* H2HgGeO4 [Pmc21, #26], in the H2HgSiO4 lattice: DFT-PBEsol (remark: doubtful: a control may not isolate what it is meant to, or may not be quite as described) calculated E_gap 0.67 eV
* Ge3ZrSn2O9 [P-3m1, #164]: DFT-PBE density ρ 5.369 g/cm³, average nearest-neighbor distance ⟨d_NN⟩ 2.093 Å, cell parameter a 5.855 Å, unit-cell parameter c 7.194 Å, average Ge-site bond length (12 nearest neighbors) 2.863 Å
* Ti2NbBa3O9 [P4/mmm, #123]: DFT-PBE E_form -3.06 eV atom⁻¹
* K2ClBr [R-3m, #166], +3% uniaxial deformation along [11-20]: GW (G0W0@PBE) calculated E_gap 7.16 eV
* PtSnS4 [P3m1, #156], (0001) biaxial strain, ε = +1.6%: PBE+D3(BJ) static dielectric constant 16.0
* AlIn4N4As [Imm2, #44]: DFT-PBE volume 16.9 Å³/atom
* SnHfS3Se [P3m1, #156]: r2SCAN+rVV10 calculated E_g^dir 1.884 eV
* InNiCu2F7 [Imma, #74]: DFT (r2SCAN) maximum spin magnetic moment on a single atom 1.750 μ_B
* AlGaIn2N4 [P-42m, #111]: DFT-PBE K_0 149 GPa
* Pt2SnS6 [P-31m, #162], (0001) biaxial strain, ε = +1%: PBE+D3(BJ) softest optical mode frequency at q = 0 (negative if unstable) 82.18 cm^-1
* V2Hf3Se8Te2 [P3m1, #156], +1.5% [1-100] uniaxial strain, lateral dimensions fixed: PBE+D3(BJ) density of states within about 0.4 eV of the Fermi energy 0.483 states/eV per atom, spin polarization P close to the Fermi level 57.00 %, maximum spin magnetic moment on a single atom 1.362 μ_B, energy relative to the unstrained structure 1.497 meV per atom, tension-positive uniaxial stress 1.413 GPa
* Ge7Si [Pmm2, #25]: MS2 calculated E_gap 0.54 eV
* B1 CdSe, NaCl-type starting structure: DFT (LDA) volume 21.4 Å³/atom; vs lab value: CdSe (P63mc): volume 28.05 Å³/atom (diffraction)
* MoWS3Se [Cm, #8], strained +4.5% in shear between [001] and [010]: PBE0@PBE calculated E_g^dir 2.846 eV
* rhombohedral NbKO3 [R3m, #160], initialized in the R3c phase: HSE06+D3(BJ) calculated E_gap 3.53 eV
* 3C-SiC [F-43m, #216]: DFT (r2SCAN) volume 10.4 Å³/atom; vs lab value: volume 10.35 Å³/atom (diffraction)
* ReSTe [R3m]: rev-vdW-DF2 E_form -0.08 eV atom⁻¹
* HfTiO4 [C2/m], -0.8% biaxial strain in the (001) plane: DFT-PBEsol volume 12.4 Å³/atom
* GaLaAs2 [P3m1, #156], at 4 GPa: DFT-PBE calculated E_gap 0.00 eV
* CrFeAg2F7 [Imma, #74]: DFT (r2SCAN) calculated E_CBM − E_VBM over the mesh k-points only (may exceed the true E_g, taken as 0 if below 0.1 eV) 0.00 eV
* Pt6Ge2Si [P-62m], +2% uniaxial strain along [1-100]: DFT (LDA) cell parameter a 6.673 Å, unit-cell parameter c 3.490 Å, density ρ 16.82 g/cm³, average nearest-neighbor distance ⟨d_NN⟩ 2.459 Å, min. Ge–1NN distance 2.427 Å, maximum first-shell Ge–neighbour separation r_max 2.742 Å
* Mo3TiN4 [P-6m2, #187], (11-20) biaxial strain, ε = +1%: PET-MAD-S 1.6 (machine-learned potential) volume 10.1 Å³/atom
* gray As, at 2 GPa, starting from the R-3m structure: optB88-vdW volume 22.8 Å³/atom; vs lab value: As (R-3m) at ambient pressure: volume 21.33 Å³/atom (78 K, diffraction)
* ZrVC2 [P4/nmm, #129]: SevenNet-l3i5 (machine-learned potential) E_form -0.50 eV atom⁻¹
* LaOCl [P4/nmm]: HSE06@PBE calculated E_g^dir 6.183 eV
* MoWSe4 [Pmmn, #59], -1.5% uniaxial deformation along [001]: PBE0 calculated E_gap 2.00 eV; vs lab value: Mo0.5W0.5Se2 (monolayer, P63/mmc): optical gap 1.57 eV (monolayer, 300 K, photoluminescence)
* Mg2AgPt [Fm-3m], at 8 GPa: PET-OMAD-S (machine-learned potential) (remark: without LO-TO splitting) top zone-centre optical mode 319 cm^-1
* MoHfCSi [R3m, #160]: PET-OMat-S (machine-learned potential) softest optical mode frequency at q = 0 (negative if unstable) 133.5 cm^-1
* TaW3S4Se4 [P3m1, #156]: PET-OMAD-S (machine-learned potential) (remark: doubtful: it includes the strain energy of another functional's geometry) E_form -0.79 eV atom⁻¹
* quartz-type GeO2: AM05 calculated E_gap 3.21 eV; vs lab value: band gap 6.6 eV (hexagonal, quartz type)
* ZrHfSrBaO6 [Pmmm, #47]: BLYP calculated E_gap 3.43 eV
* Hf3ZrO8 [Pmm2]: DFT-PBE volume 11.3 Å³/atom